Calculations on Mg2SnSiN4 (No. 7) with r2SCAN meta-GGA yield an a-axis length of 5.237 Å, a lattice parameter b of 6.725 Å and a c-axis lattice parameter of 5.543 Å.
Calculations on SnGeO4 (No. 31) with DFT (PBEsol) yield an a-axis length of 3.066 Å, a lattice parameter b of 9.231 Å and a c-axis lattice parameter of 4.576 Å.
With DFT (PBEsol), we obtain for BaSrTi2O6 (No. 123) an a-axis length of 5.576 Å, a c-axis lattice parameter of 3.936 Å, a mass density of 5.654 g/cm³, a mean nearest-neighbour distance of 2.131 Å and a mean nearest-neighbour (NN) distance of strontium for a coordination number of 12 of 2.771 Å.
With r2SCAN meta-GGA, we obtain for ZrHf3Se8 (No. 115) an a-axis length of 5.291 Å and a c-axis lattice parameter of 11.39 Å.
Calculations on Mg on the In site (MgIn) (next to 4 As) in In2GaPAs2 (No. 156) (on 1 of 8 sublattice sites) with DFT (PBEsol) yield an a-axis length of 4.114 Å, a c-axis lattice parameter of 10.31 Å, an average of the 4 shortest interatomic distances from the doping site of 2.544 Å and a volumetric strain based on volume per atom of -1.159 %.
With DFT (PBE), we obtain for C16 Zr2Ni an a-axis length of 6.503 Å, a c-axis lattice parameter of 5.234 Å, a mass density of 7.235 g/cm³, a mean nearest-neighbour distance of 2.715 Å and a smallest interatomic separation of 2.617 Å. In the lab, Zr2Ni (I4/mcm) shows a = 6.49, c = 5.252 Å and a density of 7.234 g/cm³ (single crystal, 293 K).
Calculations on C on the B site (CB) (site 2 of 3) in ThTiB4 (No. 65) (doped with 12.5% carbon) with r2SCAN meta-GGA yield an a-axis length of 7.415 Å, a lattice parameter b of 9.613 Å, a c-axis lattice parameter of 3.747 Å, an average of the 3 shortest interatomic distances from the doping site of 1.833 Å and a volumetric strain based on volume per atom of -2.626 %.
With r2SCAN meta-GGA, we obtain for Mg on the Ag site (MgAg) in tetragonal AgInS2 (on 1 of 8 sublattice sites) an a-axis length of 5.873 Å, a c-axis lattice parameter of 11.49 Å, an average of the 4 shortest interatomic distances from the doping site of 2.483 Å and a volumetric strain based on volume per atom of 0.693 %.
Calculations on Al4SiO8 (No. 12) with DFT (PBEsol) yield an a-axis length of 11.79 Å, a lattice parameter b of 2.865 Å and a c-axis lattice parameter of 9.052 Å.
Calculations on N on the O site (NO) (4-fold site) in M'-YTaO4 (doped with 6.25% nitrogen) with DFT (PBE) yield an a-axis length of 5.115 Å, a lattice parameter b of 5.532 Å, a c-axis lattice parameter of 5.397 Å, an average distance from the impurity site to its closest neighbour of 2.006 Å and a volumetric strain based on volume per atom of 0.492 %.
Calculations on delafossite PtCoO2 with DFT (PBEsol) yield an a-axis length of 2.809 Å, a c-axis lattice parameter of 17.72 Å, a mass density of 11.77 g/cm³, a mean nearest-neighbour distance of 1.912 Å and a smallest interatomic separation of 1.887 Å. Experiment gives PtCoO2 (R-3m) a = 2.823, c = 17.808 Å (delafossite, hexagonal setting, powder XRD).
With rev-vdW-DF2, we obtain for Ge2SeS (No. 26) an a-axis length of 3.790 Å, a lattice parameter b of 4.353 Å, a c-axis lattice parameter of 10.82 Å, a mass density of 4.769 g/cm³, a mean nearest-neighbour distance of 2.486 Å and an average spacing between neighboring layers of 5.409 Å.
With r²SCAN+rVV10, we obtain for GeBi2Se4 (No. 160) an a-axis length of 4.072 Å and a c-axis lattice parameter of 39.90 Å.
With DFT (PBE), we obtain for Ga5P2As3 (No. 119) an a-axis length of 3.995 Å and a c-axis lattice parameter of 28.23 Å.
Calculations on Te on the S site (TeS) (site 1 of 3) in HfZrS3Se (No. 156) (on 1 of 12 sublattice sites) with PBE+D3(BJ) yield an a-axis length of 3.666 Å, a c-axis lattice parameter of 11.88 Å, an average of the 3 shortest interatomic distances from the doping site of 2.883 Å and a volumetric strain based on volume per atom of 3.117 %.
With DFT (PBEsol), we obtain for Mg on the In site (MgIn) (next to 1 As and 3 Sb) in In3AsSb2 (No. 156) (on 1 of 12 sublattice sites) an a-axis length of 4.464 Å, a c-axis lattice parameter of 11.10 Å, an average of the 4 shortest interatomic distances from the doping site of 2.712 Å and a volumetric strain based on volume per atom of -0.742 %.
Calculations on P on the C site (PC) in Hf4CN3 (No. 221) (doped with 25% phosphorus) with DFT (PBE) yield an a-axis length of 4.606 Å, an average of the 6 shortest interatomic distances from the doping site of 2.429 Å and a volumetric strain based on volume per atom of 2.937 %.
With DFT (PBEsol), we obtain for CaCl2-type GeO2 (Pnnm) (under -1% of biaxial strain in the (100) plane) an a-axis length of 4.386 Å, a lattice parameter b of 4.501 Å and a c-axis lattice parameter of 2.857 Å.
Calculations on YInAlN3 (Imm2) with DFT (PBE) yield an a-axis length of 3.213 Å, a lattice parameter b of 4.725 Å, a c-axis lattice parameter of 9.648 Å, a mass density of 6.183 g/cm³, a mean nearest-neighbour distance of 2.192 Å and a mean nearest-neighbour (NN) distance of yttrium for a coordination number of 6 of 2.366 Å.
Calculations on Cu on the Zr site (CuZr) in HfZrO4 (No. 4) (on 1 of 4 sublattice sites) with DFT (PBE) yield an a-axis length of 5.163 Å, a lattice parameter b of 5.175 Å, a c-axis lattice parameter of 5.368 Å, an average of the 7 shortest interatomic distances from the doping site of 2.170 Å and a volumetric strain based on volume per atom of -0.999 %.
Calculations on C on the N site (CN) in HfZrN2 (No. 187) (on 1 of 18 sublattice sites) with DFT (PBE) yield an a-axis length of 3.177 Å, a c-axis lattice parameter of 5.473 Å, an average of the 6 shortest interatomic distances from the doping site of 2.282 Å and a volumetric strain based on volume per atom of 0.422 %.
With DFT (PBE), we obtain for InGaAlP3 (No. 156) an a-axis length of 3.996 Å and a c-axis lattice parameter of 9.821 Å.
With DFT (PBEsol), we obtain for InSe (No. 58) an a-axis length of 4.464 Å, a lattice parameter b of 11.07 Å and a c-axis lattice parameter of 4.126 Å.
With r2SCAN meta-GGA, we obtain for Pd3Pt2NiGe3 (Pm) an a-axis length of 6.482 Å, a lattice parameter b of 3.583 Å, a c-axis lattice parameter of 6.549 Å, a mass density of 12.38 g/cm³, a mean nearest-neighbour distance of 2.453 Å and a β (conventional cell) of 119.6 degrees.
With DFT (PBEsol), we obtain for MgZnO2 (P3m1) (under -4.5% of biaxial strain in the (0001) plane) an a-axis length of 3.120 Å and a c-axis lattice parameter of 5.362 Å.
With r2SCAN meta-GGA, we obtain for hexagonal Laves phase HfCr2 an a-axis length of 5.019 Å and a c-axis lattice parameter of 8.056 Å. Experiment gives HfCr2 (P63/mmc) a = 5.067, c = 8.237 Å (C14).
Calculations on WN (No. 194) with DFT (PBEsol) yield an a-axis length of 2.836 Å and a c-axis lattice parameter of 11.51 Å.
With DFT (PBEsol), we obtain for PtPdSi2 (No. 31) an a-axis length of 3.556 Å, a lattice parameter b of 5.544 Å, a c-axis lattice parameter of 5.965 Å, a mass density of 10.10 g/cm³, a mean nearest-neighbour distance of 2.422 Å and a smallest interatomic separation of 2.413 Å.
Calculations on C substituting for N (next to 3 Mo and 3 W) in WMo3N4 (P-3m1) (1 in 16) with DFT (PBEsol) yield an a-axis length of 2.837 Å, a c-axis lattice parameter of 11.36 Å, an average of the 6 shortest interatomic distances from the doping site of 2.161 Å and a volumetric strain based on volume per atom of 0.210 %.
With DFT-LDA, we obtain for CdZn2Se3 (No. 156) an a-axis length of 4.037 Å and a c-axis lattice parameter of 9.983 Å.
With DFT-LDA, we obtain for half-Heusler LiZnAs an a-axis length of 5.796 Å, a mass density of 5.024 g/cm³, a mean nearest-neighbour distance of 2.510 Å and a mean nearest-neighbour (NN) distance of arsenic for a coordination number of 8 of 2.510 Å. As measured, LiZnAs (F-43m) has a = 5.94 Å (C1) and a density of 4.58 g/cm³ (zincblende).
Calculations on TiSiO4 (No. 109) with DFT (PBE) yield an a-axis length of 6.249 Å, a c-axis lattice parameter of 5.746 Å, a mass density of 4.143 g/cm³, a mean nearest-neighbour distance of 1.803 Å and a smallest interatomic separation of 1.753 Å.